Calculated properties

DFT-LDA run on K1 La1 O6 Ti2 (space group P4/mmm) finished: a = 3.852 angstrom, c = 7.747 angstrom, crystal density = 5.342 g/cm^3, average distance from each atom to its closest neighbor = 2.074 angstrom
r2SCAN meta-GGA run on Pb2HfRuO6 (space group I4/m), +2.4% biaxial strain in the (110) plane finished: magnetic moment per atom = 0.20 μ_B/atom
r2SCAN meta-GGA run on RhCu (space group Cmmm), at 12 GPa finished: a = 2.657 angstrom, b = 4.381 angstrom, c = 4.257 angstrom, crystal density = 11.15 g/cm^3, average distance from each atom to its closest neighbor = 2.509 angstrom, minimum distance from Cu to its nearest neighbors = 2.509 angstrom
r2SCAN meta-GGA run on titanium(III) oxychloride (space group Pmmn), (001) biaxial strain, ε_∥ = +3%, ε_⊥ = 0 finished: density of states N(E) averaged over approximately E_F ± 0.2 eV = 0.542 states/eV per atom
GGA-PBEsol run on FePO3 (space group R3m) finished: heat of formation = -1.42 eV atom⁻¹
SevenNet-l3i5 (machine-learned potential) run on Bi1 Nd2 O2 (space group I4/mmm), (001) biaxial strain, ε = +1% finished: volume = 23.1 Å3/atom
GFN1-xTB (tight binding) run on TaSi4C3Ge2 (space group P3m1), at 1 GPa finished: density of states N(E) averaged over approximately E_F ± 0.2 eV = 0.411 states/eV per atom
GGA-PBE run on WMo7N8 (space group Cm), +1.5% biaxial strain in the (010) plane finished: density of states N(E) averaged over approximately E_F ± 0.4 eV = 0.435 states/eV per atom, E(ε) − E(0) = 9.780 meV/atom, average in-plane stress (tensile positive) = 10.18 GPa
MACE-MPA-0 (machine-learned potential) run on Al2 Ga1 N3 (space group Cm), (001) biaxial strain, ε = +1% finished: E(ε) − E(0) = 2.298 meV/atom, average in-plane stress (tensile positive) = 3.287 GPa
GGA-PBEsol run on Al4 As1 P2 Sb1 (space group Pmm2), under an applied pressure of 2 GPa (remark: without LO-TO splitting) finished: highest-frequency Γ mode without LO–TO splitting = 416 1/cm
GGA-PBE run on Ag1 Bi1 Cl4, sheet (remark: doubtful) finished: hole effective mass (harmonic mean over directions) = 1.651 m0
GGA-PBE run on NiAs-type BaO (space group P63/mmc), -0.5% biaxial strain in the (0001) plane (remark: without LO-TO splitting) finished: highest-frequency Γ mode without LO–TO splitting = 415 1/cm; vs experiment: unstrained BaO (Fm-3m): highest zone-centre phonon = 146 cm⁻¹ (infrared TO mode)
PBE+U run on gadolinium borate (space group C2/c) finished: a = 11.57 angstrom, b = 6.690 angstrom, c = 9.757 angstrom, angle between the a and c axes of the conventional cell = 112.9 deg; vs experiment: a = 11.497, b = 6.64, c = 9.68 Å (powder XRD, on the paper's own axes)
GGA-PBE run on Be1 O2 Zn1 (space group P3m1), (0001) biaxial strain, ε = +0.75% finished: computed direct band gap = 2.174 eV
MS2 run on Ga1 In2 P3 (space group P3m1) finished: computed E_g = 1.04 eV
MACE-MPA-0 (machine-learned potential) run on Ga1 In2 O6 Sc1 (space group R3), (0001) biaxial strain, ε = +2.4% finished: volume = 12.4 Å3/atom